How well do first-principles methods describe Ba2NiTeO6 (R-3m)?

Volume. Calculations give 13.94 Å³/atom with r2SCAN, 14.38 Å³/atom with PBE, 14.36 Å³/atom with PBE+U and 13.99 Å³/atom with r2SCAN+U. Measurements give 13.87 Å³/atom (diffraction).

Néel temperature. Calculations give 5.4 K with r2SCAN+U. In the lab it is 8.6 K (roughly, by magnetometry, on a polycrystal).

Lattice constant c. Calculations give 28.95 Å with PBE+U. Measurements give 28.547 Å (trigonal R-3m perovskite-like, ceramic, temperature-dependent powder XRD).